DFT results

Compound; Symmetry; System; Method; Remark; Result; observed
InKBr2; P-3m1, trigonal; neutral point defect Br_i, 36-atom supercell; PBEsol; -; "total spin magnetic moment of the cell 0.999 Bohr magnetons; maximum atom-resolved spin moment 0.122 Bohr magnetons"; -
CuSe2; Pnnm, orthorhombic; neutral point defect H_i, Se-rich environment, 24 atoms per supercell; PBEsol; -; E_f 0.6 eV; -
CrFeTe2; P-3m1; (10-10) surface, 3.5 Å film; PBEsol; -; "spin polarization near the Fermi level -53.55 %; maximum atom-resolved spin moment 3.118 Bohr magnetons"; -
SnGe2Si7C2; Cm, monoclinic; -; LAK; doubtful: it includes the strain energy of another functional's geometry; mixing energy relative to Ge3Si7C2 and Sn3Si7C2 in the Cm structure 2.244 meV atom⁻¹; -
thortveitite-type Mg2As2O7; -; (110) surface plane, 10.4 Å thick film; r2SCAN; -; calculated minimum vertical band gap 4.362 eV; -
Au2TlGa3; Fmm2; -; PBE; -; density of states N(E) averaged over approximately E_F ± 0.4 eV 0.372 states/eV per atom; -
zinc-blende ZnSe; F-43m; (110) surface, 12.2 Å film; Stillinger-Weber (force field); -; surface energy per unit area 1.0 J m⁻²; surface energy = 0.6 J/m² ((110) face, fracture energy, fracture experiments)
L11 CuNi; R-3m, rhombohedral; (11-20) surface plane, 7.4 Å thick film; MEAM (force field); -; surface energy per unit area 1.7 J m⁻²; -
VW2Si6; Immm; (010) surface, 7.8 Å film; PBE; doubtful: it includes the strain energy of another functional's geometry; surface energy per unit area 2.4 J m⁻²; -
luzonite-type Ga3InN4; -; -; SevenNet-l3i5 (machine-learned potential); -; average volume per atom 13 Å3/atom; -
TaCrO4; Cmmm, orthorhombic; -; PBEsol; -; average volume per atom 11 Å3/atom; -
GeSi2N4; P21/m; (010) surface, 7.4 Å film; HSE06; -; electron affinity (EA) 4.5 eV; -
ZnCdMg2TeSO2; Pm, monoclinic; -; WC; doubtful: it includes the strain energy of another functional's geometry; mixing energy relative to Mg2CdZnS2O2 and Mg2CdZnTe2O2 in the Pm structure 58.20 meV atom⁻¹; -
Al5As3Sb2; Cm; -; r2SCAN0; -; calculated bandgap 2.6 eV; -
Sr2H3NO6; P-62m, hexagonal; -; PBE+D3(BJ); -; average volume per atom 11 Å3/atom; volume = 11.20 Å³/atom (293 K, diffraction)
trigonal IrTe2; -; -; PBE+D3(BJ); -; "unit-cell parameter a 3.939 Å; c-axis length 5.290 Å"; a = 3.93 Å (CdI2 type)